Calculated properties

crystal	space group	system	theory	remark	highest Γ-point phonon frequency [1/cm]	expt.
B2 ZnY	Pm-3m	-	r2SCAN meta-GGA	without LO-TO splitting	148	-
hexagonal close-packed Lu	-	(0001) in-plane biaxial strain of +3%	r2SCAN meta-GGA	without LO-TO splitting	130	-
wurtzite AgI	-	-	GGA-PBEsol	without LO-TO splitting	124	AgI (P63mc): highest zone-centre phonon 112 cm⁻¹ (nanostructure, Raman scattering)
NiRuSi$_4$	P4/mmm, tetragonal	-	MACE-MPA-0 (machine-learned potential)	doubtful: it relaxed to a cell whose proportions differ from the given one's by over 8%; without LO-TO splitting	394	-
CoVSi	F$\bar{4}$3m, cubic	-	PET-OMAD-S (machine-learned potential)	without LO-TO splitting	366	-
hcp Y	-	(0001)-plane biaxial strain: +1.5%, cell clamped out of plane	GGA-PBEsol	without LO-TO splitting	154	-
MoW$_2$N$_3$	P$\bar{6}$m2, hexagonal	-	GGA-PBEsol	without LO-TO splitting	502	-
AlB2-type TiB$_2$	P6/mmm, hexagonal	-	PET-OMAD-S (machine-learned potential)	without LO-TO splitting	886	-
NaCl-type RbI	-	-	DFT-LDA	without LO-TO splitting	86	RbI (Fm-3m): highest zone-centre phonon 76 cm⁻¹ (film, far-infrared transmission)
wurtzite BeS	-	-	PET-OMAD-S (machine-learned potential)	without LO-TO splitting	612	-
TiSiC2	R3m	-	GGA-PBEsol	without LO-TO splitting	753	-
L11 PtCu	R-3m	+3% biaxial strain in the (0001) plane, other dimensions held	MEAM (force field)	without LO-TO splitting	145	-
Pb2CdS2Se	P-3m1	-	GGA-PBEsol	without LO-TO splitting	238	-
HfNb$_2$C	P6$_3$/mmc, hexagonal	-	PET-MAD-S 1.6 (machine-learned potential)	without LO-TO splitting	592	-
Ti$_2$HfC$_3$	P$\bar{3}$m1, trigonal	-	r2SCAN meta-GGA	without LO-TO splitting	700	-
WVSi$_4$	Cmmm, orthorhombic	-	GGA-PBEsol	without LO-TO splitting	434	-
Al$_3$NiCoRh	P4mm, tetragonal	-	GGA-PBEsol	without LO-TO splitting	397	-
β′-AgMg	-	-	GGA-PBEsol	without LO-TO splitting	209	-
hexagonal K$_3$Sb	-	-	GGA-PBEsol	without LO-TO splitting	133	-
AlB2-type ScB$_2$	-	under 10 GPa	GGA-PBEsol	without LO-TO splitting	822	-
GaInScN$_3$	P3m1, trigonal	-	GGA-PBE	without LO-TO splitting	607	-
AlCo$_2$Ta	P4/mmm, tetragonal	-	GGA-PBEsol	without LO-TO splitting	349	-
GaBP$_2$	R3m, rhombohedral	-	PET-OMAD-S (machine-learned potential)	without LO-TO splitting	706	-
Ga$_2$AgTi	P$\bar{6}$m2, hexagonal	-	GGA-PBEsol	without LO-TO splitting	277	-
Al$_2$GaP$_3$	Imm2, orthorhombic	-	GGA-PBEsol	without LO-TO splitting	440	-
AuCaP	F$\bar{4}$3m, cubic	-	DFT-LDA	without LO-TO splitting	241	-
CsCl-type PdCa	-	-	PET-OMAD-S (machine-learned potential)	without LO-TO splitting	163	-
rock-salt YAs	Fm-3m	-	r2SCAN meta-GGA	without LO-TO splitting	176	-
ZnHg$_2$Te$_3$	I$\bar{4}$m2, tetragonal	-	Stillinger-Weber (force field)	without LO-TO splitting	258	-
AlBP$_2$	P$\bar{4}$m2, tetragonal	(110)-plane biaxial strain: -2.25%, cell clamped out of plane	PET-OMat-S (machine-learned potential)	without LO-TO splitting	694	-
wurtzite ZnS	P6$_3$mc, hexagonal	(0001) in-plane biaxial strain of +0.75%	DFT-LDA	without LO-TO splitting	346	unstrained ZnS (F-43m): highest zone-centre phonon 277 cm⁻¹ (Raman scattering at room temperature)
K4 P2 Zn1	R-3m, #166	-	PET-OMAD-S (machine-learned potential)	without LO-TO splitting	416	highest zone-centre phonon 415 cm⁻¹ (powder, far-infrared absorption)